Simulation summary

We ran an estimate of Ce³⁺'s light (r²SCAN+U ΔSCF and a learned potential's force constants, scaled to measurement) on Ba2CaZrH2O4 [P4/mbm] and found that its est. Ce(III) 5d-to-4f transition energy in emission is 0.78 eV.